Within DFT (LDA), CrIr3 (Pm-3m) is found to have a softest optical mode frequency at q = 0 (negative if unstable) of 125.8 cm⁻¹. Within HSE06@PBE, CsI (#225) is found to have a theoretical minimum direct band gap of 4.932 eV. Experiment gives CsI (Pm-3m) a band gap of 6.2 eV. TlAsF<sub>6</sub> (#148) was studied in PET-MAD-S 1.6 (machine-learned potential), where its ΔH<sub>f</sub> equals -2.4 eV per atom. full-Heusler AlCo<sub>2</sub>Cr was studied in DFT-PBEsol, where its volume per atom equals 11 Å³ per atom. Cd<sub>5</sub>SeTe<sub>4</sub> (#160) (-3.6% biaxial strain parallel to (0001)) was studied in optB88-vdW (remark: doubtful: the gap is so narrow that the bands may be inverted), where its direction-averaged hole mass m<sub>h</sub> (harmonic mean) equals 0.117 m_e. ZnMgO<sub>2</sub> (#156) (uniaxial strain ε = -2% along [0001]) was studied in rigid-ion Morse (force field), where its E<sub>strain</sub> equals 0.899 meV/atom and its axial stress under uniaxial loading (tensile positive) equals -1.089 GPa. TiO2 (P3221) (-1.2% biaxial strain in the (11-20) plane) was studied in DFT-PBEsol, where its volume per atom equals 19 Å³ per atom. Experimentally, unstrained TiO2 (P42/mnm) has a volume of 10.41 Å³/atom (diffraction). In2AlPSb2 (C2/m) was studied in DFT-PBE, where its volume per atom equals 27 Å³ per atom. Within DFT-PBEsol, Al<sub>2</sub>Y<sub>2</sub>ScN<sub>5</sub> (#160) is found to have a ΔH<sub>f</sub> of -1.4 eV per atom. In<sub>2</sub>PAs (#115) (uniaxially strained by +2.25% along [001], zero transverse strain) was studied in DFT (LDA), where its softest optical mode frequency at q = 0 (negative if unstable) equals 60.07 cm⁻¹. Within PET-MAD-S 1.6 (machine-learned potential), Cs2Pb2F3I3 (Pmm2) is found to have a softest optical mode frequency at q = 0 (negative if unstable) of -77.87 cm⁻¹. Within DFT-PBE, an atomically thin sheet of SnHgBr<sub>6</sub> (remark: doubtful) is found to have a direction-averaged hole mass m<sub>h</sub> (harmonic mean) of 2.642 m_e. Within PET-OMAD-S (machine-learned potential), Al<sub>2</sub>In<sub>2</sub>HgCdO<sub>8</sub> (#6) (-1.6% biaxial strain parallel to (001)) is found to have an E<sub>strain</sub> of 4.575 meV/atom and an average of the two in-plane principal stresses (tension taken as positive) of -3.831 GPa. Within SCAN, NbZrPb<sub>2</sub>O<sub>6</sub> (#107) is found to have an electronic DOS in a window of about ±0.2 eV centered on the Fermi energy of 0.404 states/eV per atom. VMn2P12 (C2/c) was studied in DFT-PBE, where its magnetic moment per atom equals 0.1 μB/atom. An atomically thin sheet of Zr<sub>3</sub>Hf<sub>2</sub>S<sub>10</sub> was studied in DFT-PBE, where its E<sub>vac</sub> − E<sub>CBM</sub> equals 5.2 eV.